First-principles data

Calculations on a neutral aluminum antisite on the tantalum site (AlTa) in AlCu2Ta in #99 (32 atoms per supercell) with OFR2 yield an electronic DOS in a window of about ±0.4 eV centered on the Fermi energy of 0.402 states/eV per atom. With PBEsol, we obtain for Sn substituting for Al in Nb4Al3 in Cmmm (1 in 12) an electronic DOS in a window of about ±0.4 eV centered on the Fermi energy of 0.821 states/eV per atom. With HSE06, we obtain for tin at the germanium position (SnGe) (8-fold site) in Pd25Ge9 in #147 (1 out of 9) an electronic DOS in a window of about ±0.4 eV centered on the Fermi energy of 0.325 states/eV per atom. With r2SCAN, we obtain for phosphorus at the tellurium position (PTe) in Sn2AsTe in #166 (1 out of 7) an electronic DOS in a window of about ±0.4 eV centered on the Fermi energy of 0.442 states/eV per atom. Calculations on TlCa3N in #221 with optB88-vdW yield an electronic DOS in a window of about ±0.4 eV centered on the Fermi energy of 0.700 states/eV per atom. With OFR2, we obtain for NbPt5Pd2 in I4/mmm an electronic DOS in a window of about ±0.4 eV centered on the Fermi energy of 0.859 states/eV per atom. With vdW-DF2, we obtain for AlGa5N2As4 in #8 an electronic DOS in a window of about ±0.4 eV centered on the Fermi energy of 0.035 states/eV per atom. Calculations on a neutral titanium antisite on the indium site (TiIn) in L21 InCu2Ti (32 atoms per supercell) with MS0 yield an electronic DOS in a window of about ±0.4 eV centered on the Fermi energy of 0.536 states/eV per atom. With r2SCAN-L, we obtain for In3AuNi2Y3 in #157 an electronic DOS in a window of about ±0.4 eV centered on the Fermi energy of 0.601 states/eV per atom. Calculations on neutral hydrogen in an interstitial position (H_{i}) in Pd2YbSi2 in #139 (25 atoms per supercell) with PBEsol yield an electronic DOS in a window of about ±0.4 eV centered on the Fermi energy of 0.486 states/eV per atom. Calculations on a neutral missing tantalum atom (VTa) in Mo2W4NbTa in #115 (32 atoms per supercell) with HSE06 yield an electronic DOS in a window of about ±0.4 eV centered on the Fermi energy of 0.464 states/eV per atom. With r2SCAN+SOC, we obtain for Au2Pd2Ti3Zr5 in #44 an electronic DOS in a window of about ±0.4 eV centered on the Fermi energy of 0.691 states/eV per atom and a Zr4PdAu–Ti4PdAu mixing energy (P4/mmm endmembers as reference) of 36.57 meV atom⁻¹. Calculations on Fe3Ge in #221 with LDA yield an electronic DOS in a window of about ±0.4 eV centered on the Fermi energy of 1.133 states/eV per atom, a spin polarization ratio near the Fermi energy of -50.04 % and a largest atomic spin magnetic moment of 1.984 Bohr magnetons. Experimentally, it has an ordered moment of 2.2 μB (for Fe, magnetization and Mossbauer spectroscopy). Calculations on NiMn2Ge in #123 with PBEsol yield an electronic DOS in a window of about ±0.4 eV centered on the Fermi energy of 0.876 states/eV per atom, a spin polarization ratio near the Fermi energy of -0.27 % and a largest atomic spin magnetic moment of 2.280 Bohr magnetons. Calculations on Sc substituting for Zr (site 1 of 2) in Zr4C2SbS in P-6m2 (1 in 16) with HSE06 yield an electronic DOS in a window of about ±0.4 eV centered on the Fermi energy of 0.318 states/eV per atom. With r2SCAN, we obtain for TaTi4Hf3N8 in #166 an electronic DOS in a window of about ±0.4 eV centered on the Fermi energy of 0.390 states/eV per atom. With vdW-DF3-opt2, we obtain for sulfur at the nitrogen position (SN) in Y4CNSe2 in #10 (1 out of 4) an electronic DOS in a window of about ±0.4 eV centered on the Fermi energy of 0.280 states/eV per atom. Calculations on ZnCaSi in #194 with LDA yield an electronic DOS in a window of about ±0.4 eV centered on the Fermi energy of 0.292 states/eV per atom. With optB88-vdW, we obtain for zirconium at the tantalum position (ZrTa) in A15 AuTa3 (1 out of 24) (remark: doubtful: the average over energy may be far from the value at the Fermi level itself, and can even change the other way) an electronic DOS in a window of about ±0.4 eV centered on the Fermi energy of 1.101 states/eV per atom. Calculations on manganese at the titanium position (MnTi) (site 1 of 4) in Mo3Ti5 in #25 (1 out of 20) with r2SCAN yield an electronic DOS in a window of about ±0.4 eV centered on the Fermi energy of 1.290 states/eV per atom. With HSE06, we obtain for AgAu3 in #65 an electronic DOS in a window of about ±0.4 eV centered on the Fermi energy of 0.228 states/eV per atom. With PBEsol, we obtain for Rh2MnSc in #123 an electronic DOS in a window of about ±0.4 eV centered on the Fermi energy of 0.512 states/eV per atom, a spin polarization ratio near the Fermi energy of 45.40 % and a largest atomic spin magnetic moment of 3.663 Bohr magnetons. With vdW-DF2, we obtain for Sn substituting for In (12-fold site) in Ag7Cu2In3 in Pm (1 in 9) an electronic DOS in a window of about ±0.4 eV centered on the Fermi energy of 0.295 states/eV per atom. With r2SCAN, we obtain for a neutral missing zirconium atom (VZr) in Ga3RuZr2 in #194 (36 atoms per supercell) an electronic DOS in a window of about ±0.4 eV centered on the Fermi energy of 0.556 states/eV per atom.